Ta-Ti compound Ta₂Ti₅ (C2/m) by mBEEF → calculated energy band gap 0.0 eV
ZrTiO4 (I41md), at 3 GPa by HSE06 hybrid DFT → calculated energy band gap 4.0 eV; vs observed: ZrTiO4 (alloy, Pbcn) at ambient pressure: band gap = 3.65 eV (diffuse reflectance at room temperature)
Sr2WAgO6 (C2/m) by optB88-vdW → calculated energy band gap 0.0 eV
Zn₃STe₂ (P3m1) by PBEsol+D3(BJ) → calculated energy band gap 0.3 eV
MgMnF₆ (magnesium manganese fluoride) (P312) by PBEsol+DMFT → calculated energy band gap 3.6 eV
Y4Zn4AlPb (P4/m), -1.6% biaxial strain in the (100) plane by r2SCAN meta-GGA → calculated energy band gap 0.0 eV
Os₆BSi₂ (P-62m) by HSE06 hybrid DFT → calculated energy band gap 0.0 eV
C₃H₅N₉ (P-1), -1.5% (001) biaxial strain by HSEsol → calculated energy band gap 4.6 eV
Sb₃Te₄ (P6₃/m) by SG4 → calculated energy band gap 0.0 eV
ordered Sn₀.₅Si₂.₅N₄ (Pm), strained +6.75% in shear between [010] and [001] by HSE06 hybrid DFT → calculated energy band gap 4.6 eV
SrOsF₆ (strontium osmium fluoride) (R-3m) by HSE06 hybrid DFT → calculated energy band gap 2.2 eV
W5Te8 (C2/m), +0.75% uniaxial strain along [001] by optB88-vdW → calculated energy band gap 0.0 eV
TiPt₂S₃Se₃ (P3m1), at the lattice parameters of ZrPt₂S₃Se₃ by v2-sregTM → calculated energy band gap 0.3 eV
BiAs₇S₁₂ (Pm) by LC-ωPBE → calculated energy band gap 5.5 eV
Ag2HgSiSe3Te (Cm), +1.5% biaxial strain in the (010) plane, other dimensions held by DFT (PBEsol) → calculated energy band gap 0.0 eV
LuNi4Ga2Al (R-3m), +1% biaxial strain in the (10-10) plane, other dimensions held by r2SCAN meta-GGA → calculated energy band gap 0.0 eV